First-principles data

At the evGW0 level, MgZnGe2As4 (I-4) shows a calculated band gap of 1.4 eV.
At the r2SCAN meta-GGA level, Y2SiP (Cmcm) shows a magnetic moment of 0.0 μB/atom.
According to OFR2, CoAl6 (Cmcm) has a magnetic moment of 0.0 μB/atom.
At the r²SCAN+rVV10 level, Ag2CdSnSe3S (Pc) shows a shear modulus of 11 GPa and a Young's modulus of 31 GPa.
According to r2SCAN meta-GGA, TaZn2Ga (P4/mmm) has a width of the hyperbolic range of photon energy of 0.00 eV, a chroma C* of 5, a lightness L* of 74, a redness a* of -3, a yellowness b* of -4 and a least plasma energy over polarisations of 5.17 eV.
At the HSE06 hybrid DFT level, trigonal Bi2Ge2Te5 shows a calculated least direct gap of 0.91 eV.
At the DFT (PBEsol) level, La4Ga2Sn5 (P2/m) shows a logarithmic mean energy of the phonons that couple of 9.8 meV and a product of λ and the phonons' mean square energy of 39 meV².
At the DFT (PBEsol) level, LaGe (Pnma) shows a volume of 26 Å³/atom. As measured, LaGe (Cmcm) has a volume of 26.46 Å³/atom (diffraction).
At the r2SCAN meta-GGA level, YFeAl (P-62m) shows a magnetic moment of 0.1 μB/atom. Experiment gives YFeAl (MgZn2 type, P63/mmc) a saturation moment per atom of 0.033 μB.
At the r²SCAN, of the electrons alone, at long wavelengths level, BaLu2Te4 (Pnma) shows a birefringence of 0.093 and a refractive index of 2.748.
According to HSEsol, MgCdZn2Te4 (I-42m) has a formation energy of -0.7 eV/atom.
According to HSE06 hybrid DFT, PN2H (P212121) has a magnetic moment of 0.0 μB/atom.
According to derived from AMSET without the carriers' screening of phonons (r²SCAN's bands fitted to HSE06's, with spin-orbit coupling), and from the phonons' Boltzmann equation (r²SCAN+rVV10), MgBeSi2P4 (I-4) has a peak figure of merit with holes at 600 K for the lattice scaled from 300 K of 0.127.
At the r2SCAN meta-GGA level, a (20-21) slab of CrRu3 (P63/mmc) shows a surface energy of 2.8 J/m2.
According to r2SCAN meta-GGA, Be2(BO3)F (R-3c) has a bulk modulus of 132 GPa.
At the G0W0 with spin-orbit coupling level, Ag2SiP2 (I-42d) shows a calculated band gap of 0.5 eV.